Cs2CuNbSe4 (Fddd), copper-site zinc, 16.7% Zn
functional: PBEsol
unit cell dimension a: 5.808 Å
unit-cell parameter b: 14.33 Å
length of lattice vector c: 25.18 Å
average of the 4 shortest interatomic distances from the doping site: 2.438 Å
ΔV_atom/V_atom: 0.720 %

SnSi5 (P3m1)
functional: PBE
unit cell dimension a: 4.001 Å
length of lattice vector c: 9.848 Å
ρ: 3.151 g/cm³
mean nearest-neighbour distance: 2.401 Å
d_min (non-H atoms only): 2.353 Å

ScInN2, thin (010)-oriented layer, about 9 Å thick
functional: PBEsol
unit cell dimension a: 3.243 Å
unit-cell parameter b: 6.404 Å
mean nearest-neighbour distance: 2.232 Å
vertical height h between the lowest and highest atoms: 6.925 Å

WMoTe4 (Pmn21)
functional: PBE+D3(BJ)
unit cell dimension a: 3.480 Å
unit-cell parameter b: 6.293 Å
length of lattice vector c: 13.43 Å
ρ: 8.922 g/cm³
mean nearest-neighbour distance: 2.738 Å
average interlayer spacing: 6.715 Å

Ta2Se3Te (P3m1), selenium-site arsenic (site 2 of 6), 1 in 18
functional: PBE+D3(BJ)
unit cell dimension a: 3.488 Å
length of lattice vector c: 24.95 Å
average of the 3 shortest interatomic distances from the doping site: 2.572 Å
ΔV_atom/V_atom: -0.270 %

Cu2In2SeS3 (C2), copper-site zinc, 1 in 8
functional: PBEsol
unit cell dimension a: 12.51 Å
unit-cell parameter b: 5.586 Å
length of lattice vector c: 5.585 Å
average of the 4 shortest interatomic distances from the doping site: 2.374 Å
ΔV_atom/V_atom: 1.647 %

In2GaAs3 (P3m1), indium-site silicon (site 1 of 2), 1 in 8
functional: PBE
unit cell dimension a: 4.261 Å
length of lattice vector c: 10.38 Å
average of the 4 shortest interatomic distances from the doping site: 2.447 Å
ΔV_atom/V_atom: -1.545 %

Fe3Co3Si2 (R3m)
functional: PBEsol
unit cell dimension a: 3.919 Å
length of lattice vector c: 19.21 Å

InGaAl2Sb4 (P222)
functional: PBEsol
unit cell dimension a: 3.132 Å
unit-cell parameter b: 7.782 Å
length of lattice vector c: 7.843 Å

SbGaSe2Te (R3m)
functional: PBE+D3(BJ)
unit cell dimension a: 3.927 Å
length of lattice vector c: 28.11 Å
ρ: 6.331 g/cm³
mean nearest-neighbour distance: 2.758 Å
average interlayer spacing: 9.369 Å

Sr2CrReO6 (Fm-3m)
functional: PBE
remark: doubtful
unit cell dimension a: 7.854 Å
ρ: 6.983 g/cm³
mean nearest-neighbour distance: 2.126 Å
average distance between Sr and its 12 nearest neighbours: 2.777 Å
measured: a = 7.815 Å (powder, X-ray diffraction)

Ga2SeS (P-6m2), sulfur-site chlorine, 1 in 8
functional: r²SCAN+rVV10
unit cell dimension a: 3.678 Å
length of lattice vector c: 15.80 Å
average of the 3 shortest interatomic distances from the doping site: 2.639 Å
ΔV_atom/V_atom: 0.499 %